DFT results

Within PBEsol, Ag7 F31 Zr6 (R-3, #148) (ε_[11-20] = -0.5%, uniaxial) is found to have an average volume per atom of 12.4 A^3/atom. Experiment gives unstrained Ag7 F31 Zr6 (R-3) a volume of 12.61 Å³/atom (diffraction).
Ag1 C2 N2 Na1 (R-3m, #166) was studied in PBEsol, where its elastic modulus C13 equals 20.44 GPa, its elastic modulus C33 equals 131.5 GPa, its elastic modulus C44 equals 0.78 GPa, its median optical excitation energy equals 7.116 eV and its Poisson's ratio from the Hill-averaged bulk and shear moduli equals 0.384.
Within PBEsol, Br2 Cl4 K2 S1 (I4/mmm, #139) (remark: without LO-TO splitting) is found to have an ω_max(Γ) of 346 cm-1.
Within PBEsol, Sn1 Ti6 Zn1 (P4/mmm, #123) is found to have an average volume per atom of 16.4 A^3/atom.
Within HSEsol, Cr1 Cs1 H6 Mg1 Rb1 (P3m1, #156) (AFM, alternating (10-10) planes) is found to have a magnetic moment per atom of 0.00 μB/atom.
Co4 Ge6 Ti1 (I-42m, #121) was studied in PET-OMat-S (machine-learned potential), where its elastic modulus C44 equals 53.54 GPa, its Poisson's ratio from the Hill-averaged bulk and shear moduli equals 0.301, its longitudinal sound speed in the polycrystalline material equals 5.489 km s⁻¹, its aggregate shear-wave velocity V_S equals 2.929 km s⁻¹ and its Debye characteristic temperature from elastic data equals 397.1 K.
Ca2NbO4 (I4/mmm) was studied in r²SCAN, where its average volume per atom equals 13.5 A^3/atom.
Al2 Mn1 O6 Ti1 (R3, #146) (under biaxial strain of -0.5% in the (0001) plane) was studied in SevenNet-l3i5 (machine-learned potential) (remark: not the ground state), where its average volume per atom equals 9.8 A^3/atom.
Within PBEsol+DMFT, Co1 Hf2 N2 (I4/mmm, #139) is found to have a largest local d moment surviving at long times in the paramagnet of 0.388 μB, a maximum instantaneous local moment of a d shell of 1.406 μB and a quasiparticle mass renormalization of 1.736.
C1 Ge1 Pb1 (Ima2, #46) (at 9 GPa) was studied in LDA, where its density of states within about 0.2 eV of the Fermi energy equals 0.372 states/eV per atom.
NaLiGeTeO6 (R3) (+1% biaxial strain in the (0001) plane) was studied in GW (G₀W₀@r2SCAN), where its theoretical E_g^dir equals 6.267 eV.
C3 Ge1 Sn10 (R3m, #160) was studied in rev-vdW-DF2, where its density of states within about 0.4 eV of the Fermi energy equals 0.373 states/eV per atom.